Formula  Space group  Case  Method  Volume [A^3/atom]  measured
tetragonal Ni6InTe2  I-4m2  -  r²SCAN  15.9  -
tetragonal Ba3Fe2O6  I4/mmm  -  r2SCAN+U  15.6  -
monoclinic Sn5S7  C2/m  -  r2SCAN+rVV10  23.6  -
orthorhombic Ho3Pt2Ga9  Immm  -  r²SCAN  18.0  -
trigonal Hf13Ti26C26N  P3  non-spin-polarized  r²SCAN  12.9  -
cubic ordered InSb0.75As0.25  P-43m  -  r2SCAN+rVV10  33.0  -
beta-Li3PO4  -  -  r²SCAN  9.6  volume 9.72 Å³/atom (diffraction)
monoclinic Cu8SnGe7O8N8  Cm  -  r2SCANh  13.5  -
hexagonal BaThPd2P2  P63/mmc  -  r²SCAN  22.3  -
Bi2AsS2  C2/m  -  vdW-DF3-opt2  25.6  -
Mn5Ga2Si  I4/mmm  -  r²SCAN  12.8  -
orthorhombic Sr2NiRh2  Cmce  -  r²SCAN  21.9  -
cubic spinel ZnV2O4  -  -  r²SCAN  10.4  volume 10.62 Å³/atom (diffraction)
hexagonal La2O2S  P-3m1  -  HSE06  19.7  volume 19.70 Å³/atom (diffraction)
Na5AgGe2S7  C2/c  -  r²SCAN  22.3  volume 22.52 Å³/atom (296 K, diffraction)
orthorhombic BaNdCuTe3  Cmcm  -  r²SCAN  32.9  -
cubic NeRh34S30  Pm-3m  non-spin-polarized  r²SCAN  15.3  -
trigonal Sr17CaCu18P18  P-3m1  -  HSE06  20.8  -
trigonal V4Al2CN  P-3m1  -  r²SCAN  11.7  -
trigonal ScTa2S6  P-31m  -  r2SCAN+rVV10  20.5  -
CuGaOSe  P21/c  -  r²SCAN  17.6  -
orthorhombic Ca3ZnGe2  Pnma  -  r2SCAN+rVV10  25.0  -
orthorhombic RaAlF5  P212121  -  r²SCAN  14.2  -
orthorhombic ErRhGa  Pnma  -  r²SCAN  18.3  -
orthorhombic Pd3Bi  Pmma  -  r²SCAN  17.3  -
rhombohedral Ir3Al4  R-3m  -  r²SCAN  14.8  -
monoclinic Ag2TeO3  P21/c  -  r2SCAN+rVV10  14.7  volume 15.13 Å³/atom (diffraction)
AgMoO2(AsO4)  P212121  -  r²SCAN  13.7  -
orthorhombic Re2O5(SO4)2  Pba2  -  r2SCAN+rVV10  13.9  volume 14.13 Å³/atom (153 K, diffraction)
PbSc2O2  I4/mmm  -  r2SCAN+rVV10  17.2  -
Pd12InBi3  P4/mmm  -  r²SCAN  16.9  -
AuAlS2  P3m1  -  r²SCAN  18.2  -